Task: estimate the M06-SX result for As$_3$Ba$_4$Hg$_2$P (Cm) (remark: doubtful: it includes the strain energy of another functional's geometry).
Answer: energy of mixing ΔE$_{mix}$ (reference states: Ba$_2$HgAs$_2$ and Ba$_2$HgP$_2$, both in space group Cmc21) -1.108 meV/atom

Q: What does r²SCAN give for a neutral As vacancy defect ($\mathrm{Vac_{As}}$) (site 4 of 4) in As$_4$Ga$_5$InP$_2$ (Pmm2) (24-site supercell) (remark: doubtful)?
A: The total magnetic moment per cell is 0.469 Bohr magnetons and the highest spin magnetic moment among all atomic sites is 0.051 Bohr magnetons.

Task: estimate the rMS-RPBEl result for a (100) surface slab of Ti$_2$C (dititanium carbide) (ca. 10 Å thick, outermost titanium exchanged for zirconium).
Answer: work function Φ 3.37 eV

Task: estimate the GGA-PBEsol result for GaInPd$_4$ScZn (Immm).
Answer: DOS within ~0.4 eV of E$_F$ 0.371 states/eV per atom and energy of mixing ΔE$_{mix}$ (reference states: ScPd$_4$ZnGa$_2$ and ScPd$_4$ZnIn$_2$, both in space group Immm) 5.993 meV/atom

Q: What does r²SCAN+SOC give for PtRh$_2$Sc (P4/mmm)?
A: The DOS within ~0.4 eV of E$_F$ is 0.808 states/eV per atom.

Experiment gives O2PdRh (R-3m) a band gap of 0 eV (metallic, no gap).
Task: estimate the HSE result for O$_2$PdRh delafossite.
Answer: calculated band gap 0.00 eV

Q: What does rVV10 give for TaSn3S4Se4 (Pm)?
A: The DOS within ~0.4 eV of E$_F$ is 0.259 states/eV per atom, the G$_{VRH}$ is 15.52 GPa, the modulus of elasticity (Hill average) is 40.37 GPa and the ν$_H$ is 0.300.

Q: What does HSE give for In2Ga2Al2N3AsP2 (P1) (remark: doubtful: it includes the strain energy of another functional's geometry)?
A: The energy of mixing ΔE$_{mix}$ (reference states: Ga$_4$Al$_2$N$_3$AsP$_2$ and In$_4$Al$_2$N$_3$AsP$_2$, both in space group R3) is -57.56 meV/atom.

Task: estimate the HSEsol result for a (10$\bar{1}$0)-oriented MgSnYb surface (P$\bar{6}$2m) (13.0 Å thin film).
Answer: calculated band gap 0.00 eV

Q: What does GGA-PBEsol give for GeSc$_2$Zn$_3$ (Fmmm)?
A: The mean atomic volume is 16.7 A^3/atom.

Task: estimate the r²SCAN result for PbSeSnTe (P2/m).
Answer: length of lattice vector a 7.681 Å, unit cell dimension b 4.436 Å and unit-cell edge length c 7.695 Å

Q: What does WC give for a (100)-oriented GaIn$_2$Zr surface (I4/mmm) (8.2 Å thin film)?
A: The work function Φ is 4.24 eV.